{"compound": "Bi2 S1 Te2", "space_group": "R3̄m", "method": "HSE06+D3", "calculated E_g (direct) [eV]": 0.44, "calculated E_gap with SO coupling [eV]": 0.42, "D_calc [g/cc]": 7.94, "energy relative to competing phases [meV/atom]": -6, "expt.": "band gap 0.22 eV (polycrystal, from the Seebeck coefficient against temperature), density 7550 kg/m³ (tetradymite)"}
{"compound": "Cd2ZnTe3", "space_group": "Cc", "method": "HSE", "calculated E_g (direct) [eV]": 1.76, "calculated E_gap with SO coupling [eV]": 1.47}
{"compound": "B1 Cu2 In1 S4", "space_group": "I4̄", "method": "HSE", "calculated E_g (direct) [eV]": 2.45, "calculated E_gap with SO coupling [eV]": 2.44}
{"compound": "Cl4 Mg1 Rb2", "space_group": "I4/mmm", "method": "HSE", "calculated E_g (direct) [eV]": 6.46}